Computed values

Task: estimate the HSE06 result for CaB$_{2}$Se$_{4}$ (space group Cccm).
Answer: theoretical smallest direct gap 2.397 eV

Task: estimate the HSE06+D3(BJ) result for C28H15N5 (space group P-1) (at 2 GPa) (remark: doubtful: the cell isn't fully relaxed).
Answer: theoretical smallest direct gap 0.432 eV

Q: What does TASK give for C3H6N8O6 (space group P-1) (at 2 GPa)?
A: The theoretical smallest direct gap is 2.215 eV.

Task: estimate the HSE06+D3 result for Mo$_{3}$Se$_{4}$Te$_{2}$ (space group P3m1).
Answer: theoretical smallest direct gap 1.118 eV

Task: estimate the LAK result for Ag2CaSiS4 (space group Pmn21).
Answer: theoretical smallest direct gap 2.790 eV

Q: What does HSE06 give for Sr3PbSn2O9 (space group P-3m1)?
A: The theoretical smallest direct gap is 2.267 eV.

Q: What does HSE06 give for PbAgSeF (space group P4/nmm)?
A: The theoretical smallest direct gap is 2.489 eV and the hole mass (harmonic mean over directions) is 0.518 m_e.

Q: What does HSE06 give for AgRb$_{5}$O$_{2}$Te (space group P4/mmm)?
A: The theoretical smallest direct gap is 2.419 eV.

Q: What does GLLB-SC give for Pb2BiTaO6 (space group C2/m) (-2% biaxial strain in the (100) plane)?
A: The theoretical smallest direct gap is 3.961 eV.

Task: estimate the HSE12 result for rock-salt CaO (space group Fm-3m) (-3.6% biaxial strain in the (110) plane).
Answer: theoretical smallest direct gap 6.042 eV, hole mass (harmonic mean over directions) 0.850 m_e, energy relative to the unstrained cell 30.17 meV/atom and mean in-plane stress, positive in tension -10.24 GPa
In the lab, unstrained CaO (Fm-3m) shows a smallest direct gap of 7.08 eV (assigned to Γ though others put the least direct gap at X, at an unstated temperature).

Task: estimate the LDA result for C$_{3}$H$_{3}$BrN$_{2}$O$_{3}$ (space group P2$_{1}$/m).
Answer: theoretical smallest direct gap 3.121 eV

Q: What does r2SCAN+D3(BJ) give for C2N2 (space group Pbca) (+2% biaxial strain in the (001) plane, other dimensions held)?
A: The theoretical smallest direct gap is 4.854 eV.

Q: What does N12 give for pyrite-type PtN$_{2}$ (-1.5% biaxial strain parallel to (111), zero out-of-plane strain)?
A: The theoretical smallest direct gap is 1.848 eV.

Task: estimate the HSEsol result for Pb4H6Cl10Si4 (space group P-1).
Answer: theoretical smallest direct gap 3.162 eV

Task: estimate the HSE06 result for enargite-type Cu$_{3}$PSe$_{4}$ ((001)-plane biaxial strain: -2%).
Answer: theoretical smallest direct gap 1.250 eV
Experiment gives unstrained Cu3PSe4 (Pmn21) a band gap of 1.35 eV (optical band gap).

Q: What does BLYP give for Ca2ScTaO6 (space group P4/mmm) (on the lattice of Sr2ScTaO6)?
A: The theoretical smallest direct gap is 2.189 eV.

Task: estimate the HSE06 result for α-Sn$_{2}$P$_{2}$O$_{7}$ (space group P2$_{1}$/c).
Answer: theoretical smallest direct gap 4.513 eV

Q: What does LDA give for M-NbYO$_{4}$ (-2.25% biaxial strain parallel to (010), zero out-of-plane strain)?
A: The theoretical smallest direct gap is 3.740 eV.
When unstrained NbYO4 (monoclinic fergusonite, C2/c) is measured, the band gap is 4.55 eV (powder, UV-vis diffuse reflectance).

Q: What does HSE06 give for Au2SO3 (space group P21/c)?
A: The theoretical smallest direct gap is 2.602 eV.

Task: estimate the WC result for AuNaSe (space group Cmme).
Answer: theoretical smallest direct gap 2.201 eV

Task: estimate the HSE06 result for ZrTiO4 (space group I-4m2).
Answer: theoretical smallest direct gap 4.045 eV
In the lab, ZrTiO4 (alloy, Pbcn) shows a band gap of 3.65 eV (diffuse reflectance at room temperature).

Task: estimate the HSE06 result for CuAg$_{2}$SbS$_{4}$ (space group I-42m).
Answer: theoretical smallest direct gap 0.717 eV

Task: estimate the r2SCAN+D3(BJ) result for YOI (space group R-3m) (-1.2% biaxial strain in the (0001) plane).
Answer: theoretical smallest direct gap 2.726 eV

Task: estimate the HSE06@PBE result for ordered In$_{0.5}$Al$_{0.5}$P (space group P-4m2) (+1% [001] uniaxial strain).
Answer: theoretical smallest direct gap 2.500 eV
As measured, In0.5Al0.5P (alloy, F-43m) has a smallest direct gap of 2.69 eV (film, 5 K).